Calculated properties

Task: estimate the DFT-PBEsol result for Nb3Bi in Pm-3n.
Answer: E_form -0.04 eV per atom

Task: estimate the DFT-r2SCAN result for La9BiP6S2 in R-3.
Answer: E_form -1.92 eV per atom

Q: What does DFT-r2SCAN give for Co3Lu5 in No. 130?
A: The E_form is -0.08 eV per atom.

Q: What does DFT-r2SCAN give for OSn2 in No. 166?
A: The E_form is -0.55 eV per atom.

Q: What does DFT-r2SCAN give for Ru4Si3 in No. 139?
A: The E_form is -0.54 eV per atom.

Q: What does DFT-r2SCAN give for BNi4Si in No. 174?
A: The E_form is -0.39 eV per atom.

Task: estimate the DFT-r2SCAN result for InKOS in No. 24.
Answer: E_form -1.38 eV per atom

Task: estimate the DFT-r2SCAN result for ZrN in P63/mmc (no spin).
Answer: E_form -1.96 eV per atom
Experimentally, ZrN (Fm-3m) has a formation enthalpy of -87 kcal/mol, or -1.89 eV/atom (298 K).

Task: estimate the r2SCANh result for cubic pyrochlore O7Pb2Ta2.
Answer: E_form -2.45 eV per atom

Q: What does DFT-r2SCAN give for FePd3 in No. 194?
A: The E_form is -0.15 eV per atom.
Measurements on FePd3 (Pm-3m) find a formation enthalpy of -63.99 kJ/mol (high-temperature direct synthesis calorimetry).

Task: estimate the DFT-r2SCAN result for Ga2GeN4Zn in No. 26.
Answer: E_form -0.49 eV per atom

Task: estimate the DFT-r2SCAN result for HfN4SnZn2 in No. 4.
Answer: E_form -0.59 eV per atom

Q: What does DFT-r2SCAN give for RbTe2Y in No. 194?
A: The E_form is -1.66 eV per atom.

Q: What does r2SCAN+D4 give for ILi in No. 129?
A: The E_form is -1.36 eV per atom.
In experiments on ILi (cubic, Fm-3m), the formation enthalpy is -271 kJ/mol, or -1.4 eV/atom.

Q: What does DFT-r2SCAN give for CsO3P in No. 114?
A: The E_form is -2.44 eV per atom.
Experiment gives CsO3P (phase not stated) a formation enthalpy of -296.7 kcal/mol (298 K).

Q: What does r2SCAN+rVV10 give for AgAl2AsTe2 in I-4m2?
A: The E_form is -0.43 eV per atom.